Computed values

r2SCAN+D4 gives orthorhombic Cl1 I5 Nb2 [Pmmn, #59] (nonmagnetic calculation) a volume of 35 A^3/atom.

r2SCAN meta-GGA predicts that ZnTcF6 [R-3] has an enthalpy of formation of -2.5 eV per atom.

r2SCAN+rVV10 predicts that K2NaInBi2 [P-4m2] has an enthalpy of formation of -0.5 eV per atom.

r2SCAN+U gives Li4Fe3WO8 [C2] a magnetic moment per atom of 0.0 μ_B/atom.

HSE06 hybrid DFT predicts that rhombohedral C2 O6 Sr1 Zn1 [R-3, #148] has a computed band-gap energy of 6.0 eV.

r2SCAN+rVV10 predicts that NaOH [Cmcm] has a volume of 9 A^3/atom. Measurements on NaOH (P21/m) find a volume of 10.98 Å³/atom (diffraction).

r2SCAN+U gives perovskite InCrO3 a volume of 11 A^3/atom.

HSEsol gives tetragonal Au1 Br1 Cl2 Rb1 [I4/mmm, #139] a computed minimum direct energy gap of 1.47 eV, a computed energy gap including spin-orbit interaction of 1.41 eV, a calculated density of 4.73 g/cm3 and a signed distance to the hull of all other phases (positive above) of 22 meV/atom.

r2SCAN meta-GGA gives Cs3PtO3I [P63/m] an enthalpy of formation of -1.4 eV per atom.

r2SCAN+rVV10 gives trigonal Au3 Cs1 Se2 [P-3m1, #164] a volume of 29 A^3/atom. As measured, Au3 Cs1 Se2 (P-3m1) has a volume of 29.64 Å³/atom (diffraction).

r2SCAN meta-GGA predicts that FeNi2Sn2 [P3m1] has a calculated density of 8.55 g/cm3, a signed distance to the hull of all other phases (positive above) of 128 meV/atom, an atomisation energy per atom of 4.14 eV per atom and a DOS at EF of 0.42 per eV per atom.

r2SCAN meta-GGA predicts that monoclinic Al1 Li1 Ni3 O5 [Cm, #8] has a calculated density of 5.57 g/cm3, a signed distance to the hull of all other phases (positive above) of 35 meV/atom and an atomisation energy per atom of 5.19 eV per atom.

r2SCAN+U predicts that Ba2PdMoO6 [Fm-3m] has a calculated density of 6.80 g/cm3 and a signed distance to the hull of all other phases (positive above) of 74 meV/atom.

HSE06 hybrid DFT gives orthorhombic Bi1 Br1 O2 Pb1 [Cmcm, #63] a computed band-gap energy of 2.8 eV. Experiment gives Bi1 Br1 O2 Pb1 (anti-ThCr2Si2 type) a band gap of 2.47 eV.

r2SCAN+U gives triclinic Co1 F6 Mn1 [P-1, #2] a volume of 12 A^3/atom.

HSEsol gives hexagonal Cl3 Cs1 Sc1 [P6_3/mmc, #194] an enthalpy of formation of -2.2 eV per atom.

HSEsol gives tetragonal I6 K1 Pd1 Rb1 [I-4, #82] a computed minimum direct energy gap of 1.08 eV, a calculated density of 4.93 g/cm3 and a signed distance to the hull of all other phases (positive above) of 24 meV/atom.

r2SCANh gives tetragonal Mg2 S4 Si1 [I-42m, #121] a magnetic moment per atom of 0.0 μ_B/atom.

DFT (PBE) gives monoclinic B1 Rb1 Se3 [Cc, #9] a magnetic moment per atom of 0.0 μ_B/atom.

DFT (PBE) predicts that hexagonal Te1 Th1 [P-6m2, #187] has a magnetic moment per atom of 0.0 μ_B/atom.

r2SCAN+rVV10 predicts that orthorhombic Cu1 Fe2 Se4 [Pban, #50] has an enthalpy of formation of -0.3 eV per atom.

HSE06 hybrid DFT predicts that KBaLaI6 [P-31c] has a computed band-gap energy of 4.3 eV.

r2SCAN meta-GGA predicts that tetragonal Ga1 Nb1 O4 [I4_1md, #109] has an ε∞ (r2SCAN) of 5.19.

r2SCAN meta-GGA predicts that hexagonal Ge1 Pd3 Pt3 Sn2 [P-62m, #189] has a volume of 17 A^3/atom.